Computed values

Crystal & Space group & System & Functional & Remark & Result & experiment \\
\hline
BaSr2Sn3O9 & P4/mmm & +2.4% uniaxial strain along [110] & r²SCAN & - & lattice parameter a 4.126 Å; cell parameter along the c axis 12.21 Å; calculated density 6.495 g/cm3; average nearest-neighbor distance 2.211 Å; d$_{min}$(Sr–first shell) 2.871 Å; longest Sr bond length in the first coordination shell 2.961 Å & - \\
tetragonal Nd$_2$NiO$_4$ & I4/mmm & - & SevenNet-0 (machine-learned potential) & - & volume per atom 14 A^3/atom & volume = 12.96 Å³/atom (diffraction) \\
monoclinic GeSi$_2$N$_4$ & Pm & - & GGA-PBE & - & volume per atom 11 A^3/atom & - \\
SnPtS4 & P3m1 & - & GGA-PBE & - & calculated smallest direct gap 1.439 eV & - \\
tetragonal CoNiSi$_2$ & P4/mmm & - & GGA-PBEsol & - & lattice parameter a 2.773 Å; cell parameter along the c axis 5.545 Å; calculated density 6.770 g/cm3; average nearest-neighbor distance 2.393 Å; d$_{min}$(Co–first shell) 2.385 Å; longest Co bond length in the first coordination shell 2.385 Å & - \\
orthorhombic Ga$_4$AlAs$_4$Sb & Imm2 & uniaxial [001] strain of -2.4% & GGA-PBE & - & longest Sb bond length in the first coordination shell 2.621 Å; average Poisson strain 0.757 % & - \\
orthorhombic MnCoFe$_6$ & Pmm2 & - & MEAM (force field) & - & lowest Γ-point phonon frequency excluding acoustic modes (imaginary reported as negative) 117.5 cm⁻¹ & - \\
orthorhombic Lu$_5$Cr$_{19}$C$_6$ & Cmmm & - & GGA-PBE & - & net magnetization 0.0 μB per atom & - \\
monoclinic MgV$_2$C$_4$O$_{12}$ & C2 & - & PBE+U & - & calculated lowest unoccupied minus highest occupied band energy on the Brillouin-zone sampling grid (can exceed the band gap, 0 if smaller than 0.1 eV) 1.71 eV & - \\
trigonal ordered Hg$_{0.5}$Zn$_{0.5}$S & P3m1 & at the lattice parameters of HgZnSe$_2$ & GGA-PBEsol & - & lowest Γ-point phonon frequency excluding acoustic modes (imaginary reported as negative) 44.38 cm⁻¹ & - \\
tetragonal ordered W$_{0.5}$Mo$_{0.5}$O$_3$ & P4/mmm & P = 5 GPa & GGA-PBE & - & DOS near E$_F$ (about ±0.2 eV) 0.063 states/eV per atom & - \\
orthorhombic MgZn$_2$O$_3$ & Cmc2$_1$ & (001) biaxial strain, ε = +1.5% & PET-MAD-S 1.6 (machine-learned potential) & - & volume per atom 12 A^3/atom & - \\
CuAu-type CuInSe$_2$ & - & (001) biaxial strain, ε = +2% & r²SCAN & without LO-TO splitting & ω$_{max}$(Γ) 200 cm⁻¹ & unstrained CuInSe2 (I-42d): highest zone-centre phonon = 212 cm⁻¹ (unpolarised far-infrared reflectivity) \\
rhombohedral ordered Sn$_{0.75}$Si$_{0.25}$O$_2$ & R$\bar{3}$ & - & vdW-DF-cx & - & volume per atom 10 A^3/atom & - \\
CaCl2-type CaBr$_2$ & Pnnm & (100) biaxial strain, ε = +2.4% & PBE+D3(BJ) & - & hole effective mass (harmonic mean over directions) 0.846 m₀; strain-induced change in total energy 3.569 meV atom⁻¹; average in-plane stress (tensile positive) 0.752 GPa & - \\
tetragonal SnSi$_2$C$_3$ & I$\bar{4}$m2 & (001) biaxial strain, ε = +1.2% & LDA & - & electron effective mass m* 0.28 m₀ & - \\